Calculated properties

At the DFT (PBE) level, ZrNbN2 in P4/mmm shows a volume of 11 Å³ per atom.
According to r2SCAN meta-GGA, HfTiTa2N4 in P2/m has a density of states within about 0.4 eV of the Fermi level of 0.390 states/eV per atom.
At the PBE+D3(BJ) level, a sheet of Sb2SeTe2 (two layers, parallel, Se over Te) (remark: doubtful) shows an electron affinity of 4.0 eV.
According to DFT (PBEsol), HfZrS2TeSe in P3m1 (2 + 2 superlattice) (remark: doubtful: it includes the strain energy of another functional's geometry) has a formation energy of -1.3 eV per atom.
According to DFT-LDA, a two-dimensional (2D) nanosheet of zirconium disulfide (ZrS2) (two layers, parallel, S over a deeper S) has an electron affinity of 5.7 eV.
According to PET-OMat-S (machine-learned potential), MnPtTeSe in Pmma (1 + 1 superlattice) (remark: not the ground state; doubtful: it relaxed to a cell whose proportions differ from the given one's by over 8%) has a formation energy of -0.2 eV per atom.
At the DFT-LDA level, a sheet of SnS2 shows an ionization energy of 6.9 eV.
At the Stillinger-Weber (force field) level, CdZn3Se2Te2 in P3m1 shows an elastic constant C44 of 26.45 GPa, a Poisson's ratio (Hill average) of 0.312, a longitudinal speed of sound in a polycrystal of 4.284 km/s, a transverse speed of sound in a polycrystal of 2.237 km/s and an elastic Debye temperature of 249.4 K.
According to LDA+U, a two-dimensional (2D) nanosheet of cobalt dioxide (CoO2) has a calculated band gap of 1.0 eV.
At the PBE+D3(BJ) level, a sheet of CdSc2Se4 shows an electron affinity of 4.1 eV.
At the SevenNet-l3i5 (machine-learned potential) level, A15 Nb3In shows a formation energy of 0.0 eV per atom.
According to DFT (PBE), Ti2AlC MAX phase has a density of states within about 0.4 eV of the Fermi level of 0.391 states/eV per atom.
According to PBE+D3(BJ), a sheet of InSe (two layers, turned 180°, Se over Se) has a lattice constant a of 4.010 Å, a mean distance to the nearest neighbour of 2.655 Å, a height between the outermost atoms of 14.47 Å and a spacing of the two layers' centres of 9.086 Å.
According to MEAM (force field), MnFeNi in I4mm has a bulk modulus of 161 GPa.
According to MS2, Ta4GeSi7 in Imm2 has a calculated band gap of 0.0 eV.
At the DFT (PBE) level, ZrTiSiGe in Pm shows a volume of 17 Å³ per atom.
According to DFT (PBE), HfSn3Se4S4 in R3m (1 + 1 superlattice) (remark: doubtful: it includes the strain energy of another functional's geometry) has a formation energy of -0.6 eV per atom.
According to PBE+D3(BJ), a two-dimensional (2D) nanosheet of bismuth telluride (Bi2Te3) (two layers, parallel, Te over Te) has a lattice constant a of 4.336 Å, a mean distance to the nearest neighbour of 3.089 Å, a height between the outermost atoms of 18.88 Å and a spacing of the two layers' centres of 11.30 Å.
According to vdW-DF, a sheet of WSeTe (remark: doubtful: it includes the strain energy of another functional's geometry) has a formation energy of 0.0 eV per atom.
At the DFT-LDA level, HfTiN2 in C2/m shows a density of states within about 0.4 eV of the Fermi level of 0.397 states/eV per atom.
At the PBE+D3(BJ) level, a two-dimensional (2D) nanosheet of Zn2PI shows a formation energy of -0.3 eV per atom.
According to r2SCAN meta-GGA, Ga4PAsSb2 in Cm has a lattice constant a of 13.75 Å, a lattice constant b of 4.137 Å, a lattice constant c of 7.167 Å, a density of 5.197 g/cm³, a mean distance to the nearest neighbour of 2.462 Å and a β of the conventional cell of 100.0 °.
According to r2SCAN meta-GGA, TiAu in P-6m2 (1 + 1 superlattice) has a density of states within about 0.4 eV of the Fermi level of 0.749 states/eV per atom, a spin polarisation near the Fermi level of 18.21 % and a largest spin moment on one atom of 0.747 μB. Measurements on TiAu (Pmma) find an ordered moment of 0.15 μB (for Ti, at 2 K, by neutron diffraction, on a polycrystal).
According to DFT (PBEsol), CoRhNi2Cu2 in P3m1 (2 + 2 superlattice) has a formation energy of 0.1 eV per atom.
At the MACE-MPA-0+D3(BJ) (machine-learned potential) level, BaSrCuO2Br in R-3m (2 + 2 superlattice) shows a formation energy of -2.2 eV per atom.
According to PBE+D3(BJ), a sheet of NbSe2 (two layers, parallel, Se over Se) has a work function of 5.6 eV.
According to PBE+D3(BJ), MoVS2Se2 in P3m1 has a density of states within about 0.4 eV of the Fermi level of 0.294 states/eV per atom, a spin polarisation near the Fermi level of -20.32 % and a largest spin moment on one atom of 0.714 μB.
At the rev-vdW-DF2 level, HfSTe in C2/m shows a calculated band gap of 0.0 eV.
At the DFT (PBE) level, Pd2CoNiGe2Si2 in Pm (1 + 1 superlattice) shows a density of states within about 0.4 eV of the Fermi level of 0.312 states/eV per atom.
At the DFT-LDA level, Mo2W2S4Se3Te in Pm (2 + 2 superlattice) (remark: doubtful: it includes the strain energy of another functional's geometry) shows a formation energy of -0.8 eV per atom.
At the TPSS level, MoWGe2Si2 in P4mm (1 + 1 superlattice) shows a density of states within about 0.4 eV of the Fermi level of 0.191 states/eV per atom.
At the LAK level, Mo2TeSSe2 in R3m (1 + 1 superlattice) (remark: doubtful: it includes the strain energy of another functional's geometry) shows a formation energy of -0.5 eV per atom.